First-principles data

When Ir2TeSeF2 (#156) (1/1 SL) is calculated with HSE06+D3, the calculated bandgap is 1.9 eV.
We ran r2SCAN+D4 on Sr2AlInBi4 (Pmma) (2 + 2 superlattice) and found that its calculated bandgap is 0.0 eV.
When PdCuTe2Se2 (P2) (2 + 2 superlattice) is calculated with r²SCAN, the calculated bandgap is 0.0 eV.
We ran LDA on Sn2Ir2Mg (#59) and found that its calculated bandgap is 0.0 eV.
We ran PBEsol on HfZrFe7 (Cm) (1 + 1 superlattice) and found that its calculated bandgap is 0.0 eV.
We ran HSEsol on MoCa2SeO8 (#13) (2/2 SL) and found that its calculated bandgap is 4.9 eV.
We ran HSE06 on CoScBC (#25) (2/2 SL) and found that its calculated bandgap is 0.0 eV.
When Co3RuTaTi (#160) is calculated with HSE06, the calculated bandgap is 0.0 eV.
We ran HSE06 on CoCaSi (#129) and found that its calculated bandgap is 0.0 eV.
When In2SeS (#129) (4/4 SL) is calculated with HSE12s, the calculated bandgap is 0.0 eV.
Measurements on InAs0.50Sb0.50 (alloy, zinc blende, F-43m) find a band gap of 0.11 eV (film, 5 K, magneto-infrared transmission). We ran LDA on In2SbAs (#123) (1/1 SL) and found that its calculated bandgap is 0.0 eV.
In experiments on Nb3Pt (Pm-3n), the band gap is 0 eV (A15, a metal, no gap). We ran HSE06 on A15 Nb3Pt (Pm-3n) and found that its calculated bandgap is 0.0 eV.
When Zr2PdPtCu2In2 (P-4m2) (1 + 1 superlattice) is calculated with optPBE-vdW, the calculated bandgap is 0.0 eV.
When a sheet of GaAlSeS (two layers, turned 180°, Se over S) is calculated with LDA, the calculated bandgap is 1.5 eV.
As measured, Ti3Ta (phase not stated) has a band gap of 0 eV (a metal, no gap). We ran PBEsol on Ti3Ta (Pmmn) and found that its calculated bandgap is 0.0 eV.
When Cu4YLaLi2P4 (#164) (1/1 SL) is calculated with HSEsol, the calculated bandgap is 0.0 eV.